{"compound": "monoclinic CoRh₄PtNi₂ intermetallic", "space_group": "#8", "method": "PBEsol", "atomic volume [Å³/atom]": 13}
{"compound": "orthorhombic Nb₄SiC₂", "space_group": "#63", "system": "neutral Nb-site vacancy (16-fold site), 42-atom supercell, elemental reference states", "method": "r²SCAN", "E_form [eV]": 3.1}
{"compound": "monoclinic Ni₈Cu₃ intermetallic", "space_group": "#12", "method": "PBEsol", "remark": "without LO-TO splitting", "ω_max(Γ) [cm^-1]": 291}
{"compound": "orthorhombic Ni₂CuAgSn₂ intermetallic", "space_group": "#38", "method": "PBEsol", "calculated energy band gap [eV]": 0.0}
{"compound": "tetragonal ordered Cd₀.₇₅Hg₀.₂₅S", "space_group": "#115", "system": "P incorporated on the S sublattice (next to 4 Cd), 1/16 substitution", "method": "PBEsol", "ΔE_sub [eV]": 2.3}
{"compound": "rhombohedral rubidium hexafluororuthenate(V)", "space_group": "#166", "system": "(11-20) surface plane, film thickness 11.7 Å", "method": "SOGGA", "remark": "doubtful: it includes the strain energy of another functional's geometry", "E_surf [J/m²]": 0.1}
{"compound": "ZnCd3Se4", "space_group": "P-43m", "system": "neutral Se vacancy, 32-atom cell", "method": "PBE0@PBE", "calculated widest band gap in the vicinity of the Fermi level [eV]": 2.736, "calculated energy gap between occupied and unoccupied states [eV]": 2.736}
{"compound": "orthorhombic lanthanum platinum telluride (La₇Pt₂Te₂)", "space_group": "#44", "system": "Zr incorporated on the La sublattice (3-fold site), 1/21 substitution", "method": "r2SCAN+SOC", "remark": "doubtful: it includes the strain energy of another functional's geometry", "ΔE_sub [eV]": 1.6}
{"compound": "orthorhombic ordered PbS₀.₅Se₀.₅", "space_group": "#65", "method": "TM", "calculated widest band gap in the vicinity of the Fermi level [eV]": 0.403, "calculated energy gap between occupied and unoccupied states [eV]": 0.403, "experiment": "PbS0.5Se0.5 (alloy, Fm-3m): band gap 0.33 eV (300 K)"}
{"compound": "monoclinic MgZr₂ intermetallic", "space_group": "#12", "system": "(10-11) surface plane, film thickness 13.7 Å", "method": "LDA", "mean density of states in a window of roughly ±0.2 eV centred on EF [states/eV per atom]": 0.949}
{"compound": "tetragonal Mn₂NiAl₃ intermetallic", "space_group": "#123", "system": "(1 1 0) surface plane, film thickness 3.9 Å", "method": "PBEsol", "maximum site-projected spin moment [μB]": 2.872}
{"compound": "monoclinic mercury zinc telluride (Hg₃Zn₄Te₇)", "space_group": "#8", "system": "Ga incorporated on the Zn sublattice (site 3 of 4), 8.33% Ga-doped", "method": "EV93", "calculated widest band gap in the vicinity of the Fermi level [eV]": 0.463, "calculated energy gap between occupied and unoccupied states [eV]": 0.000}